Simulation summary

InGaSTe (Pm)
functional: DFT-PBEsol
mean bond length at the Ga site for 4-fold coordination: 2.537 Å

AsRu2SiY (I4mm, no. 107)
functional: MS2
N(E) within ~0.2 eV of E_F: 0.344 states/eV per atom

ordered Cs0.5Rb0.5HgBi (P4mm, no. 99)
functional: DFT (r2SCAN)
N(E) within ~0.2 eV of E_F: 0.359 states/eV per atom

CuNbPt2 (Pmmm, no. 47)
functional: DFT (r2SCAN)
volumetric mass density: 15.23 g/cc
mean nearest-neighbour distance: 2.717 Å
unit-cell edge length a: 2.805 Å
b lattice parameter: 3.818 Å
lattice constant c: 5.566 Å
mean distance between the niobium site and the 12 closest atoms: 2.779 Å

Heusler Fe2SnTi (Fm-3m, no. 225), strained +1.8% in shear between [001] and [110]
functional: WC
N(E) within ~0.2 eV of E_F: 0.258 states/eV per atom
mean Fermi velocity ⟨v_F⟩: 1.504 10⁵ m/s

ZrSi2C3 (Imm2)
functional: DFT-PBEsol
remark: doubtful: the gap is so narrow that the bands may be inverted
harmonic average of the effective mass of holes over crystal directions: 0.789 m₀

AgLiS6Ta2 (R3, no. 146)
functional: mTASK
CBM effective mass: 0.51 m₀

BiBrSe (P6_3mc, no. 186), +1.5% (0001) biaxial strain
functional: r2SCAN+D3(BJ)
strain energy: 2.870 meV per atom
average of the two in-plane principal stresses (tension taken as positive): 0.951 GPa

Ga3P4Sr2Tl (Cm, no. 8)
functional: SOGGA11
formation energy: -0.61 eV atom⁻¹

CuIr2W (I4/mmm, no. 139)
functional: DFT (LDA)
formation energy: -0.17 eV atom⁻¹

Hf2Sn (Cmmm, no. 65)
functional: PET-OMat-S (machine-learned potential)
remark: without LO-TO splitting
highest optical phonon frequency at Γ: 168 1/cm

Cu3Sn (P63/mmc), +3% biaxial strain in the (11-20) plane
functional: DFT (LDA)
mean atomic volume: 13.9 Å³/atom
experimental value: unstrained Cu3Sn (Cmcm): volume 14.29 Å³/atom (293 K, diffraction)

LaSnY2 (P4mm, no. 99)
functional: DFT-PBEsol
remark: without LO-TO splitting
highest optical phonon frequency at Γ: 148 1/cm

RbMgSb (P4/nmm), at 1.5 GPa
functional: DFT (r2SCAN)
mean atomic volume: 32.3 Å³/atom

ordered TiMoGe0.5Si0.5 (P4mm, no. 99)
functional: LAK
N(E) within ~0.2 eV of E_F: 0.594 states/eV per atom

AuCu (Pm-3m, no. 221)
functional: LAK
mean atomic volume: 15.7 Å³/atom
experimental value: AuCu (P4/mmm): volume 14.39 Å³/atom (diffraction)

ordered Ga0.75Al0.25P (P3m1, no. 156)
functional: DFT (r2SCAN)
remark: doubtful
κ_ph ∥ c at 300 K: 50.01 W m-1 K-1

CCuV2 (R3m, no. 160)
functional: DFT-PBEsol
formation energy: -0.25 eV atom⁻¹

Cl2O4PbSb2Sr (Amm2, no. 38)
functional: HISS+SOC
remark: without LO-TO splitting
highest optical phonon frequency at Γ: 633 1/cm

Al4CaCuGe2 (R-3m, no. 166)
functional: DFT-PBEsol
N(E) within ~0.2 eV of E_F: 0.207 states/eV per atom
isotropic shear modulus μ (Hill approximation): 47.34 GPa
Hill Young's modulus E_H: 116.6 GPa
elastic constant C11: 151.1 GPa
elastic constant C12: 45.55 GPa
elastic constant C13: 36.19 GPa

Hf2PtS5Se (P3m1), +1% uniaxial strain along [1-100]
functional: TASK
calculated band-gap energy: 1.32 eV

ordered CaMg2Te1.5S1.5 (C2/m, no. 12)
functional: DFT-PBEsol
mean bond length at the S site for 6-fold coordination: 2.815 Å
mean bond length at the Te site for 6-fold coordination: 2.944 Å

LaYPd2 (P4/mmm)
functional: optPBE-vdW
mean atomic volume: 23.5 Å³/atom

AlS4W (Cmmm, no. 65)
functional: DFT (LDA)
mean atomic volume: 18.1 Å³/atom

In2Ga2PAs3 (P3m1), +2.4% uniaxial strain along [0001]
functional: hybrid DFT (HSE06)
calculated smallest valence-to-conduction band gap at the same k-point: 0.395 eV

ClF3Pt2Te2 (P1, no. 1)
functional: vdW-DF3-opt1
mean atomic volume: 19.3 Å³/atom

ordered In0.5Ga0.5P0.5As0.5 (R3m, no. 160), under biaxial strain of -4.5% in the (0001) plane, other dimensions fixed
functional: hybrid DFT (HSE06)
frequency of the lowest Γ-point optical mode (negative values denote imaginary frequencies): 40.76 1/cm

S3Y2 (Fddd, no. 70), in the unit cell of Sc2S3
functional: DFT (r2SCAN)
ε_s: 13.7

ordered In1.5Ga0.5NAs (Cm, no. 8)
functional: PET-MAD-S 1.6+D3(BJ) (machine-learned potential)
mean atomic volume: 19.6 Å³/atom

alpha-CrO4Sr2
functional: DFT (r2SCAN)
remark: without LO-TO splitting
highest optical phonon frequency at Γ: 556 1/cm

ordered Al0.5Ga0.5O (Imm2, no. 44)
functional: hybrid DFT (HSE06)
calculated band-gap energy: 3.81 eV

ordered Sc0.2Ga0.4Al0.4N (R3m, no. 160), -1% (0001) biaxial strain
functional: hybrid DFT (HSE06)
mean atomic volume: 11.4 Å³/atom